Computed values

hcp metallic lithium (P6₃/mmc, hexagonal) by DFT-r2SCAN → density of electronic states g(E) within roughly 0.2 eV on either side of the Fermi level 0.451 states/eV per atom, mean Fermi speed 8.424 10⁵ m/s, polarization-averaged intraband plasma energy 6.749 eV, bare in-plane plasma frequency ωp,ab 6.656 eV, bare c-axis plasma frequency ωp,c 6.931 eV, (ρλ)_avg over directions 9.902 10⁻¹⁶ Ω m² [experiment: Li (Im-3m): plasma energy 6.4 eV (Drude fit to optical data), plasma energy 6.4 eV (by fitting optical data)]
SrRh2 (Fd-3m) by DFT-PBEsol → density of electronic states g(E) within roughly 0.2 eV on either side of the Fermi level 1.141 states/eV per atom, polarization-averaged intraband plasma energy 4.177 eV, (ρλ)_avg over directions 9.604 10⁻¹⁶ Ω m²
tetragonal ordered Hf₀.₂₅Ti₀.₇₅N (P4/mmm, tetragonal) by DFT-r2SCAN → density of electronic states g(E) within roughly 0.2 eV on either side of the Fermi level 0.409 states/eV per atom
TiMo2 (I4/mmm) by DFT-PBEsol → density of electronic states g(E) within roughly 0.2 eV on either side of the Fermi level 0.765 states/eV per atom, mean Fermi speed 5.041 10⁵ m/s, polycrystalline shear modulus in the Voigt-Reuss-Hill approximation 94.61 GPa, Hill-averaged Young's modulus 246.8 GPa, elastic stiffness c11 412.9 GPa, elastic stiffness c12 107.5 GPa
γ-titanium aluminide (P4/mmm, tetragonal), uniaxially strained by -1% along [110] by DFT-r2SCAN → density of electronic states g(E) within roughly 0.2 eV on either side of the Fermi level 0.778 states/eV per atom, mean Fermi speed 4.167 10⁵ m/s, polarization-averaged intraband plasma energy 5.034 eV, (ρλ)_avg over directions 9.035 10⁻¹⁶ Ω m², E_strained − E_unstrained 0.659 meV atom⁻¹, uniaxial stress (tension positive) -1.308 GPa
hexagonal beryllium (P6₃/mmc, hexagonal) by DFT-PBE → density of electronic states g(E) within roughly 0.2 eV on either side of the Fermi level 0.067 states/eV per atom
trigonal VTa₃C₂ (P3m1, trigonal) by DFT-PBEsol → density of electronic states g(E) within roughly 0.2 eV on either side of the Fermi level 0.334 states/eV per atom, polycrystalline shear modulus in the Voigt-Reuss-Hill approximation 139.4 GPa, Hill-averaged Young's modulus 354.8 GPa, elastic stiffness c11 486.4 GPa, elastic stiffness c12 153.6 GPa, elastic stiffness c13 140.9 GPa
TaMo3 (Cmmm) by rev-vdW-DF2 → density of electronic states g(E) within roughly 0.2 eV on either side of the Fermi level 0.483 states/eV per atom, mean Fermi speed 7.100 10⁵ m/s
tetragonal ruthenium oxide (P4₂/mnm, tetragonal) by DFT-PBEsol → density of electronic states g(E) within roughly 0.2 eV on either side of the Fermi level 0.566 states/eV per atom, polarization-averaged intraband plasma energy 3.630 eV, bare in-plane plasma frequency ωp,ab 3.605 eV, bare c-axis plasma frequency ωp,c 3.680 eV, (ρλ)_avg over directions 11.73 10⁻¹⁶ Ω m², ρ0λ within the basal plane 12.14 10⁻¹⁶ Ω m² [experiment: plasma energy 5.22 eV (Drude term of Drude-Lorentz fit, bulk), plasma energy 3.16 eV (in the basal plane, for light polarised along a, at 10 K and at room temperature, from optical reflectivity, on a single crystal)]
cubic AlRu₂W (Fm3̄m, cubic) by AM05 → density of electronic states g(E) within roughly 0.2 eV on either side of the Fermi level 1.135 states/eV per atom, mean Fermi speed 2.438 10⁵ m/s
tetragonal zirconium difluoride (I4/mmm, tetragonal) by PW91 → density of electronic states g(E) within roughly 0.2 eV on either side of the Fermi level 0.672 states/eV per atom, mean Fermi speed 2.676 10⁵ m/s
rock-salt titanium monocarbide by DFT-PBE → density of electronic states g(E) within roughly 0.2 eV on either side of the Fermi level 0.150 states/eV per atom, mean Fermi speed 5.708 10⁵ m/s, polycrystalline shear modulus in the Voigt-Reuss-Hill approximation 180.9 GPa, Hill-averaged Young's modulus 438.6 GPa, elastic stiffness c11 519.9 GPa, elastic stiffness c12 121.2 GPa [experiment: shear modulus 182 GPa (cubic, polycrystal, 293 K), Young's modulus 450 GPa (fibre), C11 500 GPa (NaCl structure), C12 110 GPa (single crystal)]
alpha-tin (Fd3̄m, cubic), -3% equibiaxial strain in (001) by DFT-r2SCAN → density of electronic states g(E) within roughly 0.2 eV on either side of the Fermi level 0.032 states/eV per atom, E_strained − E_unstrained 14.81 meV atom⁻¹, mean biaxial stress (tension positive) -2.316 GPa
hexagonal close-packed rhenium, -3% equibiaxial strain in (101̄0) by DFT-PBE → density of electronic states g(E) within roughly 0.2 eV on either side of the Fermi level 0.895 states/eV per atom, E_strained − E_unstrained 58.65 meV atom⁻¹, mean biaxial stress (tension positive) -21.80 GPa
antiperovskite InSc₃C (Pm3̄m, cubic) by DFT-PBEsol → density of electronic states g(E) within roughly 0.2 eV on either side of the Fermi level 0.152 states/eV per atom, polycrystalline shear modulus in the Voigt-Reuss-Hill approximation 87.79 GPa, Hill-averaged Young's modulus 206.2 GPa, elastic stiffness c11 230.8 GPa, elastic stiffness c12 42.93 GPa, elastic stiffness c44 83.93 GPa
tetragonal Pd₂YSi₂ (I4/mmm, tetragonal) by DFT (LDA) → density of electronic states g(E) within roughly 0.2 eV on either side of the Fermi level 0.494 states/eV per atom
tetragonal AuMg (P4/nmm, tetragonal) by DFT-PBEsol → density of electronic states g(E) within roughly 0.2 eV on either side of the Fermi level 0.342 states/eV per atom, mean Fermi speed 9.522 10⁵ m/s, polarization-averaged intraband plasma energy 7.649 eV, bare in-plane plasma frequency ωp,ab 7.917 eV, bare c-axis plasma frequency ωp,c 7.082 eV, (ρλ)_avg over directions 9.520 10⁻¹⁶ Ω m²
D022 niobium trialuminide, ε = +2% along [110], all other strain components zero by optB88-vdW → density of electronic states g(E) within roughly 0.2 eV on either side of the Fermi level 0.130 states/eV per atom
Sr (Im-3m) by DFT-PBEsol → density of electronic states g(E) within roughly 0.2 eV on either side of the Fermi level 1.119 states/eV per atom, mean Fermi speed 2.897 10⁵ m/s, polycrystalline shear modulus in the Voigt-Reuss-Hill approximation 7.11 GPa, Hill-averaged Young's modulus 17.94 GPa, elastic stiffness c11 15.25 GPa, elastic stiffness c12 11.13 GPa [experiment: Sr (Fm-3m): Young's modulus 15.7 GPa; Sr (α (fcc), Fm-3m): shear modulus 6.2 GPa]
rhombohedral germanium triphosphide (R3̄m, rhombohedral), in the SnP₃ lattice by DFT-r2SCAN → density of electronic states g(E) within roughly 0.2 eV on either side of the Fermi level 0.247 states/eV per atom
cubic metallic lead (Fm3̄m, cubic) by WC → density of electronic states g(E) within roughly 0.2 eV on either side of the Fermi level 0.493 states/eV per atom, mean Fermi speed 14.23 10⁵ m/s
α-BiLi by DFT-PBE → density of electronic states g(E) within roughly 0.2 eV on either side of the Fermi level 0.335 states/eV per atom, mean Fermi speed 12.67 10⁵ m/s
tetragonal Ru₃TaNb₂ (P4/mmm, tetragonal) by DFT-PBE → density of electronic states g(E) within roughly 0.2 eV on either side of the Fermi level 0.988 states/eV per atom
NbV (Pm-3m) by DFT-PBEsol → density of electronic states g(E) within roughly 0.2 eV on either side of the Fermi level 1.803 states/eV per atom, mean Fermi speed 4.041 10⁵ m/s, polarization-averaged intraband plasma energy 8.457 eV, (ρλ)_avg over directions 3.618 10⁻¹⁶ Ω m²